Simulation summary

Li$_{2}$PbCl$_{4}$ [C2/m, monoclinic]; r²SCAN; mass per unit volume: 3.310 g/cm³; mean nearest-neighbour (NN) spacing: 2.431 Å; a-axis lattice constant: 13.22 Å; unit cell dimension b: 4.259 Å; lattice parameter c: 6.665 Å; β (conventional cell): 104.0 degrees
In$_{5}$As$_{2}$Sb$_{3}$ [I$\bar{4}$m2, tetragonal]; r²SCAN; mass per unit volume: 5.576 g/cm³; mean nearest-neighbour (NN) spacing: 2.750 Å; a-axis lattice constant: 4.520 Å; lattice parameter c: 31.76 Å; mean distance d$_{avg}$ of the 4 nearest atoms from the In site: 2.763 Å
GeSnS$_{3}$Te [P3m1, trigonal]; r2SCAN+D3(BJ); mass per unit volume: 4.984 g/cm³; mean nearest-neighbour (NN) spacing: 2.573 Å; a-axis lattice constant: 3.618 Å; lattice parameter c: 12.20 Å; mean distance d$_{avg}$ of the 6 nearest atoms from the Ge site: 2.477 Å
Ga$_{2}$IBr$_{3}$ [Cm, monoclinic]; rVV10; mass per unit volume: 4.048 g/cm³; mean nearest-neighbour (NN) spacing: 2.465 Å; a-axis lattice constant: 10.17 Å; unit cell dimension b: 7.859 Å; lattice parameter c: 5.295 Å; β (conventional cell): 101.2 degrees
Ti$_{3}$RuZn$_{4}$ [P4/mmm, tetragonal]; r²SCAN; mass per unit volume: 7.034 g/cm³; mean nearest-neighbour (NN) spacing: 2.635 Å; a-axis lattice constant: 2.945 Å; lattice parameter c: 13.78 Å; mean distance d$_{avg}$ of the 14 nearest atoms from the Zn site: 2.889 Å
LiHfRhSn [F$\bar{4}$3m, cubic]; r²SCAN; mass per unit volume: 10.31 g/cm³; mean nearest-neighbour (NN) spacing: 2.771 Å; a-axis lattice constant: 6.400 Å; mean distance d$_{avg}$ of the 8 nearest atoms from the Sn site: 2.771 Å
MgYAu$_{2}$Zn$_{2}$ [P$\bar{3}$m1, trigonal]; r²SCAN; mass per unit volume: 9.341 g/cm³; mean nearest-neighbour (NN) spacing: 2.728 Å; a-axis lattice constant: 4.462 Å; lattice parameter c: 6.577 Å; mean distance d$_{avg}$ of the 14 nearest atoms from the Y site: 3.187 Å
Ge$_{5}$SSe$_{4}$ [C2/m, monoclinic]; r²SCAN; mass per unit volume: 5.449 g/cm³; mean nearest-neighbour (NN) spacing: 2.760 Å; a-axis lattice constant: 13.07 Å; unit cell dimension b: 3.945 Å; lattice parameter c: 9.656 Å; β (conventional cell): 119.5 degrees
YNbN$_{2}$ [R$\bar{3}$m, rhombohedral]; r²SCAN; mass per unit volume: 7.102 g/cm³; mean nearest-neighbour (NN) spacing: 2.271 Å; a-axis lattice constant: 3.247 Å; lattice parameter c: 16.12 Å; mean distance d$_{avg}$ of the 6 nearest atoms from the Nb site: 2.234 Å
TaNbRuN$_{3}$ [Amm2, orthorhombic]; GGA-PBEsol; mass per unit volume: 10.92 g/cm³; mean nearest-neighbour (NN) spacing: 2.148 Å; a-axis lattice constant: 2.842 Å; unit cell dimension b: 2.897 Å; lattice parameter c: 15.40 Å; mean distance d$_{avg}$ of the 6 nearest atoms from the Ru site: 2.276 Å
Ba$_{2}$LaSbO$_{6}$ [C2/m, monoclinic]; r²SCAN; mass per unit volume: 6.487 g/cm³; mean nearest-neighbour (NN) spacing: 2.186 Å; a-axis lattice constant: 10.55 Å; unit cell dimension b: 6.095 Å; lattice parameter c: 6.152 Å; β (conventional cell): 125.2 degrees
MgZnSn [P6$_{3}$/mmc, hexagonal]; r²SCAN; mass per unit volume: 5.653 g/cm³; mean nearest-neighbour (NN) spacing: 2.869 Å; a-axis lattice constant: 4.825 Å; lattice parameter c: 6.072 Å; mean distance d$_{avg}$ of the 12 nearest atoms from the Mg site: 3.150 Å
Cu3Au-type Pt$_{3}$Sn, -2% biaxial strain in the (001) plane; r²SCAN; mass per unit volume: 18.20 g/cm³; mean nearest-neighbour (NN) spacing: 2.789 Å; min. Pt–1NN distance: 2.789 Å; longest center-to-vertex distance in the Pt coordination polyhedron: 2.855 Å; out-of-plane strain ε$_{⊥}$ for the (001) orientation: 2.547 %
Heusler ScNi2Sn [Fm-3m]; r²SCAN; mass per unit volume: 7.796 g/cm³; mean nearest-neighbour (NN) spacing: 2.689 Å; a-axis lattice constant: 6.210 Å; mean distance d$_{avg}$ of the 8 nearest atoms from the Sc site: 2.689 Å [experimental value: a = 6.228 Å (diffraction)]
AsSb$_{3}$STe$_{5}$ [R3m, rhombohedral]; r2SCAN+rVV10; mass per unit volume: 6.144 g/cm³; mean nearest-neighbour (NN) spacing: 2.916 Å; a-axis lattice constant: 4.163 Å; lattice parameter c: 59.98 Å; mean distance d$_{avg}$ of the 6 nearest atoms from the As site: 2.921 Å
Na2SnGeI6 [R3]; GGA-PBEsol; mass per unit volume: 4.461 g/cm³; mean nearest-neighbour (NN) spacing: 3.027 Å; a-axis lattice constant: 7.810 Å; lattice parameter c: 21.11 Å; mean distance d$_{avg}$ of the 4 nearest atoms from the I site: 3.127 Å